First-principles data

[r²SCAN] MgCu2O3 [Pmmn]: a = 4.025 Å, lattice parameter b = 9.337 Å, c lattice constant = 3.166 Å, mass density = 5.567 g/cm3, mean distance to the closest neighbouring atom = 1.935 Å [expt.: a = 4, b = 9.35, c = 3.19 Å (diffraction, on the paper's own axes)]
[GGA-PBEsol] Mg2Hg2Se3S [Pm]: strong-absorption edge at α = 10 × 10⁴ cm⁻¹ = 1.916 eV, 589 nm reflectivity = 25.82 %, refractive index n (λ = 589 nm) = 2.943, extinction coefficient κ (λ = 589 nm) = 0.568, refractive index n (λ = 193 nm) = 2.166, extinction coefficient κ (λ = 193 nm) = 1.707